## CdI2-type Se2Zr, lattice parameters set to SnSe2 values
DFT (LDA) results
modulus of rigidity (Hill average): 25.47 GPa
Hill-averaged Young's modulus: 60.84 GPa
c11: 105.0 GPa
c12: 17.28 GPa
c13: 8.87 GPa
c33: 45.12 GPa

## CoFeMn2 in Fm-3m, #225
MACE-MPA-0 (machine-learned potential) results
modulus of rigidity (Hill average): 89.09 GPa
Hill-averaged Young's modulus: 223.1 GPa
c11: 209.4 GPa
c12: 120.2 GPa
c44: 141.1 GPa
VRH Poisson's ratio: 0.252

## rutile-type CoF2, lattice parameters set to MnF2 values
DFT-PBEsol results
modulus of rigidity (Hill average): 23.28 GPa
Hill-averaged Young's modulus: 61.40 GPa
maximum site-projected spin moment: 2.549 μB
VRH Poisson's ratio: 0.319
polycrystalline longitudinal sound velocity: 4.579 km s⁻¹
experiment: unstrained CoF2 (P42/mnm): ordered moment 2.57 μB (for Co, at a low temperature); unstrained CoF2 (rutile, P42/mnm): shear modulus 39.22 GPa (298 K, Hill average from single-crystal elastic constants, resonance), Poisson's ratio 0.347 (298 K, Hill average from single-crystal elastic constants, ultrasonic pulse), longitudinal speed of sound 5.44 km/s (polycrystal)

## CGe3 in P-4m2, #115
PET-OMAD-S (machine-learned potential) results
modulus of rigidity (Hill average): 57.45 GPa
Hill-averaged Young's modulus: 145.4 GPa
c11: 168.7 GPa
c12: 61.90 GPa
c13: 74.50 GPa
c33: 170.9 GPa

## N6Ta5V in Cm, #8
PET-OMAD-S (machine-learned potential) results
modulus of rigidity (Hill average): 174.8 GPa
Hill-averaged Young's modulus: 437.9 GPa

## BrMg2Sb in P-6m2, #187
PET-OMat-S (machine-learned potential) results
modulus of rigidity (Hill average): 7.80 GPa
Hill-averaged Young's modulus: 21.70 GPa
VRH Poisson's ratio: 0.391

## CaSe4Y2 in Fd-3m, #227
MACE-MPA-0 (machine-learned potential) results
modulus of rigidity (Hill average): 7.70 GPa
Hill-averaged Young's modulus: 21.80 GPa
c11: 46.04 GPa
c12: 41.59 GPa
c44: 16.48 GPa
VRH Poisson's ratio: 0.416

## Ag3AuCu2Sn2 in Amm2
PET-OMat-S (machine-learned potential) results
modulus of rigidity (Hill average): 18.17 GPa
Hill-averaged Young's modulus: 50.81 GPa
VRH Poisson's ratio: 0.398
polycrystalline longitudinal sound velocity: 3.241 km s⁻¹
transverse wave speed cT in a polycrystalline solid: 1.334 km s⁻¹
ΘD (elastic): 171.5 K

## CdPt7 in Fm-3m, #225
GFN1-xTB (tight binding) results
modulus of rigidity (Hill average): 10.45 GPa
Hill-averaged Young's modulus: 30.76 GPa
c11: 220.3 GPa
c12: 169.3 GPa
c44: 5.17 GPa

## S10Ta3V in P-4, #81
PET-MAD-S 1.6 (machine-learned potential) results
modulus of rigidity (Hill average): 21.83 GPa
Hill-averaged Young's modulus: 53.14 GPa
c11: 83.94 GPa
c12: 20.52 GPa
c13: 19.70 GPa
c33: 29.70 GPa

## Mg2InAl3O8 in R-3m
SevenNet-l3i5 (machine-learned potential) results
modulus of rigidity (Hill average): 81.63 GPa
Hill-averaged Young's modulus: 210.4 GPa
c11: 285.0 GPa
c12: 105.7 GPa
c13: 93.33 GPa
c33: 342.6 GPa

## AsNbPTa in Imm2, #44
PET-MAD-S 1.6 (machine-learned potential) results
modulus of rigidity (Hill average): 97.21 GPa
Hill-averaged Young's modulus: 243.3 GPa

## AlNi2PTi2 in R3m, #160
PET-OMat-S (machine-learned potential) results
modulus of rigidity (Hill average): 78.06 GPa
Hill-averaged Young's modulus: 197.4 GPa
c11: 239.9 GPa
c12: 89.82 GPa
c13: 84.84 GPa
c33: 258.8 GPa

## NiAs-type AlP
PET-OMAD-S (machine-learned potential) results
modulus of rigidity (Hill average): 39.25 GPa
Hill-averaged Young's modulus: 105.3 GPa
energy difference ΔE with respect to the wurtzite phase: 164.1 meV/atom
VRH Poisson's ratio: 0.341
polycrystalline longitudinal sound velocity: 7.331 km s⁻¹
transverse wave speed cT in a polycrystalline solid: 3.600 km s⁻¹

## CoFe2Ni in P4/mmm, #123
MACE-MPA-0 (machine-learned potential) results
modulus of rigidity (Hill average): 59.95 GPa
Hill-averaged Young's modulus: 162.0 GPa
c11: 208.2 GPa
c12: 182.8 GPa
c13: 162.4 GPa
c33: 205.2 GPa

## Al4CoNiRu2 in R-3m, #166
SevenNet-0 (machine-learned potential) results
modulus of rigidity (Hill average): 49.50 GPa
Hill-averaged Young's modulus: 137.0 GPa
c11: 275.9 GPa
c12: 162.3 GPa
c13: 149.0 GPa
c33: 299.1 GPa